Calculated properties

We ran r2SCAN on a neutral missing gold atom (site 2 of 5) in Mn-Au-Ag compound MnAu12Ag3 (P4/mmm) (32-atom supercell) and found that its degree of spin polarisation around EF is -6.78 %, its total magnetization of the cell is 9.292 μB and its max. atomic spin moment ms is 4.476 μB.

When ScNbP (scandium niobium phosphide) (Pnma) is calculated with PBEsol, the electronic density of states near the Fermi level (within about 0.4 eV) is 0.499 states/eV per atom.

We ran HSE06 on cubic Laves phase HoPt2 and found that its electronic density of states near the Fermi level (within about 0.4 eV) is 1.497 states/eV per atom, its degree of spin polarisation around EF is -65.82 % and its max. atomic spin moment ms is 3.330 μB.

When NiF2 (nickel fluoride) (Cmmm) is calculated with PBEsol (remark: doubtful: it relaxed to a cell whose proportions differ from the given one's by over 8%), the max. atomic spin moment ms is 1.584 μB. In the lab, NiF2 (tetragonal, P42/mnm) shows an ordered moment of 2 μB (for Ni, 23 K).

When K5LiAs2 (R-3m) is calculated with WC, the V/N is 32.2 Å3/atom.

We ran LDA on germanium at the silicon position in La5Si2Sb (Fmmm) (1 out of 8) (remark: doubtful: it includes the strain energy of another functional's geometry) and found that its energy of substitution is -0.28 eV.

When neutral antisite phosphorus on the aluminum sublattice (site 1 of 5) in In2Al5P4As3 (R3m) (42-atom supercell) is calculated with HSE06, the calculated largest energy gap near the Fermi level is 0.722 eV and the calculated HOMO-LUMO energy gap ΔEHL is 0.722 eV.

When La2WN4 (lanthanum tungsten nitride) (Fddd) is calculated with PBEsol, the mh* (harmonic average over directions) is 1.284 mₑ, the Hill-averaged shear modulus GH is 35.92 GPa, the modulus of elasticity (Hill average) is 98.08 GPa, the VRH Poisson's ratio is 0.365 and the polycrystalline longitudinal sound velocity is 4.784 km s⁻¹.

We ran HSE06 on a (110) film of Ag3CuAl2 (about 9 Å thick (on the ordered crystal's own axes), with Pt for the outermost Ag) and found that its calculated energy band gap is 0.00 eV.

We ran HISS on a slab model of the (101) surface of Nb-Ga compound Nb5Ga3 (with a thickness of about 11 Å) and found that its calculated energy band gap is 0.00 eV.

When vanadium at the molybdenum position in W-Mo compound W4Mo (I4/m) (1 out of 5) is calculated with r2SCAN+rVV10, the electronic density of states near the Fermi level (within about 0.4 eV) is 0.451 states/eV per atom.

We ran rVV10 on N substituting for S (site 2 of 3) in NbW3S3Se5 (Pm) (1 in 6) and found that its electronic density of states near the Fermi level (within about 0.4 eV) is 0.346 states/eV per atom.

When a nanosheet of Hf3Ti2Se10 (hafnium titanium selenide) (C2/m) (1 ML) is calculated with r2SCAN+D3(BJ)-ATM, the electron affinity (EA) is 5.34 eV.

When the (001) surface of CrRu2 (C2/m) (18.1 Å film) is calculated with BEEF-vdW (remark: doubtful: it includes the strain energy of another functional's geometry), the specific surface energy is 2.99 J/m2.

When Zr3MoW (Cmcm) is calculated with r2SCAN, the density is 9.305 g/cm^3, the mean nearest-neighbour (NN) spacing is 2.838 angstrom, the unit-cell parameter a is 4.801 angstrom, the b-axis length is 17.15 angstrom, the cell parameter along the c axis is 4.800 angstrom and the avg. distance from W to its 8 NNs is 2.888 angstrom.

We ran PBEsol on CsCrSe2 (cesium chromium selenide) (R-3m) and found that its lowest optical phonon frequency at Γ (imaginary shown as negative) is 61.51 cm-1.

When neutral antisite copper on the yttrium sublattice in YCuAs2 (yttrium copper arsenide) (C2/m) (32-atom supercell) is calculated with PBEsol, the electronic density of states near the Fermi level (within about 0.4 eV) is 0.292 states/eV per atom.

We ran SevenNet-0+D3(BJ) (machine-learned potential) on Sr2P2O7 (C2/m) and found that its V/N is 14.8 Å3/atom. As measured, Sr2P2O7 (Pna21) has a volume of 14.42 Å³/atom (diffraction).

When a (100) slab of Fe-Pt-Ni compound Fe3Pt4Ni2 (C2/m) (d_slab = 7.8 Å) is calculated with HSE06 (remark: doubtful: the cells may be in different spin or electronic states, so their differences needn't come from the stated change), the magnetic moment per atom is 1.52 Bohr magnetons per atom.

We ran PBEsol on gold at the mercury position in AgHg2AlTe4 (silver mercury aluminum telluride) (I-42m) (1 out of 8) (remark: doubtful) and found that its total magnetization of the cell is 0.088 μB and its max. atomic spin moment ms is 0.012 μB.

We ran MACE-MPA-0 (machine-learned potential) on Ca substituting for Ag in Ag2CdSiS2Se2 (C2) (1 in 8) and found that its energy of substitution is -2.72 eV.

We ran PBEsol on a (110) slab of Ta-Mo compound TaMo3 (Fm-3m) (d_slab = 8.9 Å) (remark: doubtful) and found that its electronic density of states near the Fermi level (within about 0.2 eV) is 0.746 states/eV per atom.

When the (110) surface of NiAu4 (I4/m) (8.9 Å film) is calculated with r2SCAN, the electronic density of states near the Fermi level (within about 0.2 eV) is 0.540 states/eV per atom.

When a (010) slab of Ba2BiNbO6 (barium bismuth niobium oxide) (C2/m) (d_slab = 9.0 Å) is calculated with HSE06, the calculated energy band gap is 1.62 eV. Experiment gives Ba2BiNbO6 (double perovskite, R-3) a band gap of 2.8 eV (film, 300 K, UV-vis-NIR absorption).

When the (100) surface of AgZn2AlSe4 (I-42m) (14.4 Å film) is calculated with PBEsol, the calculated Eg (direct) is 1.158 eV.

We ran HISS on the (010) surface of In2Ga3N3As2 (Cm) (5.4 Å film) and found that its ionization energy is 5.86 eV.

When sulfur at the selenium position (site 2 of 2) in MgGaAlSe2Te2 (P1) (10% S doping) is calculated with CAM-B3LYP, the calculated largest energy gap near the Fermi level is 5.505 eV and the calculated HOMO-LUMO energy gap ΔEHL is 5.505 eV.

We ran r2SCAN on K5LiSb2 (potassium lithium antimonide) (R-3m) and found that its Hill-averaged shear modulus GH is 5.47 GPa, its modulus of elasticity (Hill average) is 14.56 GPa, its C11 is 30.06 GPa, its C12 is 12.01 GPa, its C13 is 2.65 GPa and its C33 is 34.39 GPa.

When scandium at the niobium position in Nb-Pd-Bi compound Nb2Pd9Bi (P4/mmm) (1 out of 4) is calculated with WC (remark: doubtful: it includes the strain energy of another functional's geometry), the energy of substitution is -2.37 eV.

When Ca3TeC3 (P-6m2) is calculated with PBEsol, the strong-absorption edge at α = 10 × 10⁴ cm⁻¹ is 1.891 eV, the spectral reflectance at 589 nm is 33.62 %, the refractive index at a wavelength of 589 nm is 3.276, the Im(ñ) at 589 nm is 1.207, the refractive index at a wavelength of 193 nm is 1.915 and the Im(ñ) at 193 nm is 1.640.

When a (100) slab of LaO2 (lanthanum oxide) (P-1) (d_slab = 8.8 Å) is calculated with PBEsol, the vacuum work function is 4.82 eV.

We ran PBEsol on In3Al2AsSb4 (C2) and found that its calculated largest energy gap near the Fermi level is 0.289 eV and its calculated HOMO-LUMO energy gap ΔEHL is 0.289 eV.